Simulation summary

r2SCAN gives AgScSe3Sr (Cmcm) an atomic volume of 24.2 Å³/atom.

vdW-DF3-opt1 predicts that a Mo8Ti(110) slab (I4/mmm) (t_film = 13.3 Å) has an electron work function of 4.75 eV.

PBEsol predicts that a FeGaGe(010) slab (Fddd) (t_film = 4.3 Å) has an electron work function of 4.46 eV.

r2SCAN gives B2CCo2Y (I4/mmm) an atomic volume of 10.6 Å³/atom.

PBEsol predicts that a B1 americium phosphide(001) slab (t_film = 11.3 Å) has an E_surf of 0.92 J/m2.

r2SCAN gives MnRe3Si4Sr4 (I-42m) (remark: not the ground state) a D(E) averaged from about 0.4 eV below to about 0.4 eV above EF of 0.552 states/eV per atom, a spin polarization P close to the Fermi level of 4.77 %, a maximum site-projected spin moment of 3.652 μ_B and a formation energy referenced to the P4/nmm phases of SrMnSi and SrReSi of -52.78 meV atom⁻¹.

mBEEF predicts that a CdFrI3(001) slab (C2/m) (t_film = 18.2 Å) (remark: doubtful: it includes the strain energy of another functional's geometry) has an E_surf of 0.07 J/m2.

sX-LDA predicts that an atomically thin sheet of ordered Hf0.6Zr0.4SSe (Cm) (1-layer-thick film) has a computed band gap of 1.09 eV.

HSE06 gives Ag3CuSe8Y4 (P3m1) a ΔHf of -1.45 eV/atom.

r2SCAN gives a neutral Te vacancy (site 3 of 4) in AuSn3Te4 (R3m) (32-atom cell) an average outward breathing displacement of the defect's nearest neighbours of -0.025 Å and a maximum change in position of a host atom of 0.519 Å.

WC gives NbO10SbTa2 (Pm) (remark: doubtful: it includes the strain energy of another functional's geometry) a ΔHf of -2.30 eV/atom.

r2SCAN gives TiWMo2Si8 (P4/mmm) a lattice parameter along the a axis of 3.196 Å and a lattice constant c of 15.87 Å.

WC gives Ag3AlO6Sc2 (C2/m) a me* of 0.54 m_e.

r2SCAN predicts that N_Cu⁰ in Ca2CuN2 (I4/mmm) (25-atom supercell) has an average outward breathing displacement of the defect's nearest neighbours of -0.616 Å and a maximum change in position of a host atom of 0.616 Å.

PBEsol predicts that AsBi3O4Se3 (Amm2) (remark: doubtful) has a me* of 0.41 m_e.

LDA gives ordered ZnSe0.125Te0.875 (Pmm2) a ΔHf of -0.44 eV/atom.

r2SCAN predicts that a PtTe5(100) slab (Cmmm) (t_film = 4.1 Å) (remark: doubtful) has an electron work function of 5.01 eV.

HSE06 gives an Al2CoCu(110) slab (Fm-3m) (t_film = 6.1 Å) a computed band gap of 0.00 eV.

SOGGA11 gives HfMn5O6 (P-6) (remark: not the ground state) a computed band gap of 0.00 eV.

SOGGA11 predicts that Ca3MgAg2Tl6Al3 (F222) has a D(E) averaged from about 0.4 eV below to about 0.4 eV above EF of 0.307 states/eV per atom.

r2SCAN gives Hf_La in t-lanthanum vanadate (substitution level 1/8) a computed width of the largest electronic gap close to EF of 3.341 eV and a computed energy gap between occupied and unoccupied states of 0.000 eV. In the lab, undoped LaVO4 (monoclinic monazite, P21/c) shows a band gap of 3.5 eV (powder).

PET-OMAD-S+D3(BJ) (machine-learned potential) gives BaSrMgH6 (P3m1) a ΔHf of -0.55 eV/atom.

r2SCAN+rVV10 gives Cu_Al in AlPd (P213) (substitution level 1/16) a ΔE_sub of 1.77 eV.

PBEsol gives Va_Hf⁰ (site 1 of 4) in C3Hf7 (R-3m) (Hf-rich environment, 30 atoms per supercell) a defect formation enthalpy ΔHf of 3.05 eV.

r2SCAN+D3(BJ)-ATM gives a N2OZr2(101) slab (I4/mmm) (t_film = 11.3 Å) an E_surf of 1.16 J/m2.

r2SCAN gives LiRuO3 (R-3c) a D(E) averaged from about 0.2 eV below to about 0.2 eV above EF of 0.552 states/eV per atom.

r2SCAN+rVV10 gives a Cl6K2LiSc(100) slab (I4/m) (t_film = 13.8 Å) an IP of 7.23 eV.

SevenNet-l3i5 (machine-learned potential) predicts that Nb2TiC3 (C2/m) has an atomic volume of 11.0 Å³/atom.

r2SCAN predicts that Au_In in TlSe-type In0.5Ga0.5Te (I4/mcm) (doped with 25% gold) has a lattice parameter along the a axis of 8.264 Å, a lattice constant c of 6.820 Å, an avg. dopant–NN distance (10 neighbors) of 3.400 Å and a relative variation of the volume per atom of -5.798 %.

r2SCAN predicts that an AlMgNi2(110) slab (Fm-3m) (t_film = 10.3 Å) has a mean nearest-neighbor separation of 2.485 Å, a slab thickness between the outermost nuclei of 8.870 Å and a closest atom–atom distance of 2.418 Å.

HSE06 predicts that CaMo2O8Pb (I-4) has a ΔHf of -2.20 eV/atom.

r2SCAN gives Va_Al⁰ (site 2 of 2) in Al4As7Ga3 (Imm2) (28-atom supercell) an average outward breathing displacement of the defect's nearest neighbours of -0.113 Å and a maximum change in position of a host atom of 0.225 Å.